DFT results

With DFT (PBE), we obtain for Mn2CuCoGe2 (space group P-6m2) a V/N of 12.9 Å^3/atom.
Calculations on Ge5Si (space group Imm2) (-0.75% biaxial strain in the (001) plane) with GFN1-xTB (tight binding) yield a V/N of 23.8 Å^3/atom.
With PET-MAD-S 1.6 (machine-learned potential), we obtain for In₃Al₂BN₆ (space group P31m) (+0.5% uniaxial strain along [0001]) a V/N of 12.0 Å^3/atom.
With DFT (LDA), we obtain for Na₂CaH₂Cl₂ (space group P4/mmm) a V/N of 21.3 Å^3/atom.
With MACE-MPA-0 (machine-learned potential), we obtain for NaBiS₂ (space group P4/mmm) a V/N of 23.4 Å^3/atom.
Calculations on Na₂H₂OTe (space group Pm) with DFT (PBEsol) yield a V/N of 18.7 Å^3/atom.
Calculations on CoAgCu₃ (space group Imm2) with MACE-MPA-0 (machine-learned potential) yield a V/N of 13.1 Å^3/atom.
Calculations on ordered W₀.₅Mo₀.₅SSe (space group P6̄m2) (+1.5% uniaxial strain along [1-100]) with PET-MAD-S 1.6+D3(BJ) (machine-learned potential) yield a V/N of 19.3 Å^3/atom.
Calculations on Ti₆NbN₇ (space group R3̄m) with GFN1-xTB (tight binding) yield a V/N of 8.5 Å^3/atom.
With PET-MAD-S 1.6 (machine-learned potential), we obtain for Mg₂HgZn₃Te₆ (space group P3m1) a V/N of 31.3 Å^3/atom.
With DFT (PBEsol), we obtain for ordered Mg₀.₅Zn₀.₅WO₄ (space group P2) a V/N of 11.0 Å^3/atom.
Calculations on ordered SrZr₀.₅Ti₀.₅O₃ (space group P4mm) with DFT (PBEsol) yield a V/N of 13.1 Å^3/atom.
Calculations on Fe₃AlO₆ (space group R3) with PET-OMat-S (machine-learned potential) yield a V/N of 10.1 Å^3/atom.
Measurements on AuIn2 (Fm-3m) find a volume of 22.91 Å³/atom (diffraction). Calculations on AuIn₂ (space group P3̄m1) with DFT (LDA) yield a V/N of 21.9 Å^3/atom.
Calculations on Pt₂Cu₃Al₃ (space group P6̄m2) with DFT (LDA) yield a V/N of 14.3 Å^3/atom.
With PET-OMAD-S (machine-learned potential), we obtain for HfNi₄Sn (space group F4̄3m) (+2% biaxial strain in the (001) plane) a V/N of 13.4 Å^3/atom.